When Cd2 Cl1 I5 Mn1 in Cm is calculated with rVV10, the net magnetization is 0.56 μ_B/atom.
We ran r²SCAN on O8 Si3 Ti1 in C2/m and found that its average volume per atom is 8.4 Å^3/atom.
We ran optPBE-vdW on Nb3Cr in P4/mmm and found that its calculated E_g is 0.00 eV.
When Hg1 S3 Te2 Zn4 in Imm2 is calculated with vdW-DF-C09, the average volume per atom is 24.3 Å^3/atom.
When Al5 Mo3 in Cmmm is calculated with GGA-PBEsol, the elastic Debye temperature θ_D is 480.5 K.
When omega-Zr is calculated with HSE, the average volume per atom is 23.1 Å^3/atom. Experimentally, Zr (Im-3m) has a volume of 23.72 Å³/atom (diffraction).
We ran rSCAN on YHf2 in R-3m and found that its average volume per atom is 25.1 Å^3/atom.
We ran GGA-PBEsol on Ba3 O1 S1 Se3 Si1 in Cm and found that its static k value is 13.2.